Crystal, Space group, Case, Functional, Remark, Result, measured
CdZn2O3, #44, -, GGA-PBEsol, "doubtful: differences from other cells or methods may come from unequal k-meshes, smearings or other settings", "directionally averaged lattice thermal conductivity κL at room temperature 16.03 W m-1 K-1; isotopically pure lattice thermal conductivity κ_pure at room temperature, averaged over x, y and z 16.84 W m-1 K-1", -
Hf2WPd, #123, +3% uniaxial deformation along [110], BEEF-vdW, -, mean density of states in a window of roughly ±0.2 eV centred on EF 0.727 states/eV per atom; average Fermi velocity 4.083 10⁵ m/s; elastic strain energy 9.506 meV per atom; uniaxial stress σ (positive in tension) 5.288 GPa, -
HfNbC, #160, same cell size and shape as TiNbC, GGA-PBEsol, -, ρλ figure of merit for basal-plane transport 10.91 10⁻¹⁶ Ω m²; ρλ product along [001] 8.352 10⁻¹⁶ Ω m², -
La2Rh4NiPdB2, #139, "+3% uniaxial deformation along [001], cell otherwise fixed", rev-vdW-DF2, -, mean density of states in a window of roughly ±0.2 eV centred on EF 0.216 states/eV per atom, -
Au3In, #221, same cell size and shape as Pd3In, r2SCAN+rVV10, -, calculated VBM–CBM gap 0.00 eV, -
SnGeSi4, #156, P = 1 GPa, GGA-PBEsol, without LO-TO splitting, highest optical phonon frequency at Γ 475 1/cm, -
ordered AlP0.8Sb0.2, #82, -, GFN1-xTB (tight binding), -, Hill shear modulus 33.92 GPa; Young's modulus (Voigt–Reuss–Hill average) 87.32 GPa; single-crystal elastic constant C11 106.6 GPa; single-crystal elastic constant C12 45.56 GPa; single-crystal elastic constant C13 53.13 GPa; single-crystal elastic constant C33 98.43 GPa, -
Pb3SnS2Se2, #65, P = 4 GPa, HSE, -, atomic volume 25.7 Å^3/atom, -
CuAl2-type In2Cu, I4/mcm, -, MACE-MPA-0 (machine-learned potential), -, atomic volume 20.3 Å^3/atom, -
KClF6, R-3, "+2.25% uniaxial strain along [11-20], other dimensions held", HISS, -, calculated VBM–CBM gap 4.87 eV, -
antiperovskite Sr3SnO, #221, (001) in-plane biaxial strain of +1.2%, MACE-MPA-0 (machine-learned potential), -, atomic volume 28.0 Å^3/atom, -
ordered SnS0.25Se0.25Te0.5, #160, -, r²SCAN, -, calculated VBM–CBM gap 0.30 eV, -
Ta2SiB, #194, -, HSE, -, calculated VBM–CBM gap 0.00 eV, -
HfTaZn2, P4/mmm, -, PET-OMat-S (machine-learned potential), -, atomic volume 17.1 Å^3/atom, -
BaAg2SiTe4, I222, -, GGA-PBEsol, without LO-TO splitting, highest optical phonon frequency at Γ 347 1/cm, -
Ti2CGe MAX phase, P63/mmc, -, rev-vdW-DF2, -, atomic volume 13.4 Å^3/atom, -
MgPb2SnTe3S, #6, -, HSE, -, hole conductivity effective mass (directional harmonic mean) 0.121 m0, -
BeCu2GeSeS3, #8, -, SOGGA, -, atomic volume 17.4 Å^3/atom, -
Ti4IrZn, #123, -, r²SCAN, -, atomic volume 15.7 Å^3/atom, -
BAl3P3Sb, #156, -, HSE, -, formation energy -0.21 eV per atom, -
manganese metasilicate, #51, same cell size and shape as CuSiO3, r2SCAN+rVV10, without LO-TO splitting, highest optical phonon frequency at Γ 1113 1/cm, -
LaCu2AsP, I4mm, -, SCAN, -, atomic volume 17.7 Å^3/atom, -
SrLaAsS, R3m, -, r²SCAN, -, atomic volume 29.1 Å^3/atom, -
PdCuS2, #53, -, WC, -, mean density of states in a window of roughly ±0.2 eV centred on EF 0.289 states/eV per atom, -
ruthenium(IV) oxide, #136, (110) in-plane biaxial strain of +3%, GFN1-xTB (tight binding), without LO-TO splitting, highest optical phonon frequency at Γ 558 1/cm, "unstrained RuO2 (rutile, P42/mnm): highest zone-centre phonon 716 cm⁻¹ (single crystal, B2g, highest of Raman-active modes only, Raman scattering)"
CdZr2N, #160, -, vdW-DF2, -, mean density of states in a window of roughly ±0.2 eV centred on EF 0.577 states/eV per atom; average Fermi velocity 3.360 10⁵ m/s, -
Cu2PbSe2Te, #44, -, PET-MAD-S 1.6 (machine-learned potential), -, atomic volume 26.0 Å^3/atom, -
Hf2IrNi3, #166, -, GGA-PBEsol, doubtful, "Drude ħω_p (rms average over x, y and z) 3.508 eV; basal-plane Drude plasma energy ħω_p 3.516 eV; intraband plasma frequency ωp (E ∥ c) 3.493 eV", -
Al3PAsSb, #20, P = 1.5 GPa, DD-RSH-CAM, -, calculated VBM–CBM gap 1.80 eV, -
RuC2, Immm, -, RPA@r2SCAN, -, formation energy 0.92 eV per atom, -
AuO2F6, P-1, at 3 GPa, r2SCAN+D3(BJ), -, unit-cell parameter a 4.781 Å; unit-cell parameter b 4.860 Å; lattice parameter c 4.887 Å; mass density 5.388 g/cm^3; average nearest-neighbour interatomic distance 1.733 Å; minimum distance from O to its nearest neighbors 1.134 Å, "AuO2F6 (P-1): a = 4.933, b = 4.973, c = 5.006 Å (diffraction, on the paper's own axes)"
AuPdSn, #129, -, r²SCAN, -, ρλ product along [001] 9.623 10⁻¹⁶ Ω m², -